DFT results

We ran r²SCAN+U+rVV10 on Cl4 Hg1 V2 [C2/m] and found that its volume is 28.1 Å³ per atom.
We ran r²SCAN+rVV10 on ordered KI0.8Cl0.2 [Immm] and found that its volume is 40.4 Å³ per atom.
We ran r2SCAN on Mo2O3(PO4)2 [P21/m] and found that its volume is 13.3 Å³ per atom. In the lab, Mo2O3(PO4)2 (Pnma) shows a volume of 13.79 Å³/atom (diffraction).
When Ti1 Zn13 [C2/m] is calculated with r2SCAN, the volume is 15.1 Å³ per atom.
We ran r2SCAN on Al4 Rh5 Ti1 [P4/mmm] and found that its volume is 13.5 Å³ per atom.
We ran r²SCAN+rVV10 on Ga(PHS3)(SH) [P1] and found that its volume is 20.4 Å³ per atom.
We ran r2SCAN on Ca2CoGa4Ge2 [I4/mmm] and found that its volume is 18.9 Å³ per atom.
When As1 Cu5 Pt6 [Immm] is calculated with r2SCAN, the volume is 13.8 Å³ per atom.